DFT results

With DFT-r2SCAN, we obtain for BeMnNb [Pnma, #62] a V/N of 13.1 Å^3/atom. Calculations on Fe6LiGe6 [P6/mmm, #191] with DFT-r2SCAN yield a V/N of 13.6 Å^3/atom. With DFT-r2SCAN, we obtain for Ni6Si2As [P-62m, #189] a V/N of 11.1 Å^3/atom. With r2SCAN+rVV10, we obtain for LiBaAs [P63/mmc] a V/N of 27.0 Å^3/atom. With r2SCAN+rVV10, we obtain for Sn2GeTe3 [P-3m1, #164] a V/N of 29.7 Å^3/atom. Calculations on Hg2K [Fmmm, #69] with DFT-r2SCAN yield a V/N of 31.8 Å^3/atom. Measurements on Hg2K (Imma) find a volume of 30.55 Å³/atom (diffraction). Calculations on RuCsSb [P4/nmm, #129] with DFT-PBE yield a V/N of 41.5 Å^3/atom. Calculations on WCl4 [P-1, #2] with r2SCAN+U+rVV10 yield a V/N of 24.7 Å^3/atom.